{"formula": "Fe3GaN", "sg": "Cmcm", "case": "+1.5% biaxial strain in the (001) plane", "xc": "hybrid DFT (HSE06)", "calculated bandgap [eV]": 0.0}
{"formula": "MgO", "sg": "R3m", "observed": "MgO (Fm-3m): volume = 9.34 Å³/atom (diffraction)", "xc": "DFT (r2SCAN)", "volume per atom [A^3/atom]": 12}
{"formula": "YSiO", "sg": "R-3m", "xc": "MS1", "lowest photon energy hν with α ≥ 10 μm⁻¹ [eV]": 2.192, "optical reflectance for 589 nm light [%]": 33.11, "refractive index at a wavelength of 589 nm": 3.681, "extinction coefficient at 589 nm": 0.319, "refractive index at a wavelength of 193 nm": 1.734, "extinction coefficient at 193 nm": 1.644}
{"formula": "Co6Fe3Al2In", "sg": "Immm", "case": "-2.25% uniaxial strain along [100]", "xc": "DFT-PBEsol", "volume per atom [A^3/atom]": 12}
{"formula": "NbWCo10", "sg": "P312", "xc": "DFT-PBEsol", "volume per atom [A^3/atom]": 11}
{"formula": "C2H6N4Se2", "sg": "P2_1/c", "case": "at 1.5 GPa", "xc": "PET-MAD-S 1.6+D3(BJ) (machine-learned potential)", "remark": "without LO-TO splitting", "highest Γ-point phonon frequency [cm^-1]": 3316}
{"formula": "C15 CaPt2", "sg": "Fd-3m", "xc": "DFT (LDA)", "electronic DOS in a window of about ±0.2 eV centered on the Fermi energy [states/eV per atom]": 0.712}
{"formula": "Co6NiTa2V2", "sg": "P3m1", "xc": "DFT-PBEsol", "volume per atom [A^3/atom]": 12}
{"formula": "Ba2LaSbO6", "sg": "R-3", "case": "-1.5% biaxial strain in the (0001) plane, other dimensions held", "xc": "PET-OMat-S (machine-learned potential)", "elastic strain energy [meV/atom]": 6.638, "mean in-plane stress σ_∥ (positive = tensile) [GPa]": -4.453}
{"formula": "CdO", "sg": "Pm-3m", "case": "at 12 GPa", "xc": "r2SCAN+D3(BJ)", "electronic DOS in a window of about ±0.2 eV centered on the Fermi energy [states/eV per atom]": 0.188, "average v_F [10⁵ m/s]": 1.587}
{"formula": "W2Ru2Cu3Ni", "sg": "Pmmm", "xc": "DFT (r2SCAN)", "mass density [g/cm3]": 13.08, "⟨d_NN⟩ [Å]": 2.558}
{"formula": "antimonselite (diantimony triselenide)", "observed": "formation enthalpy = -128 kJ/mol (at 298.15 K, by direct synthesis calorimetry)", "xc": "DFT (LDA)", "remark": "doubtful: it includes the strain energy of another functional's geometry", "formation energy from the elements [eV/atom]": -0.2}
{"formula": "C4Si", "sg": "R3m", "case": "-2.4% uniaxial strain along [0001]", "xc": "MEAM (force field)", "volume per atom [A^3/atom]": 7}
{"formula": "D019 MoCo3", "sg": "P6_3/mmc", "xc": "DFT (r2SCAN)", "electronic DOS in a window of about ±0.2 eV centered on the Fermi energy [states/eV per atom]": 0.683, "spin polarization near the Fermi level [%]": 21.23, "maximum site-projected spin moment [μB]": 0.648}
{"formula": "Li4In2Al2Se3S5", "sg": "P1", "xc": "ωB97X", "calculated minimum direct band gap [eV]": 8.132}
{"formula": "CrTiSiC3", "sg": "P3m1", "xc": "WC", "electronic DOS in a window of about ±0.2 eV centered on the Fermi energy [states/eV per atom]": 0.368, "spin polarization near the Fermi level [%]": 15.06, "maximum site-projected spin moment [μB]": 1.494}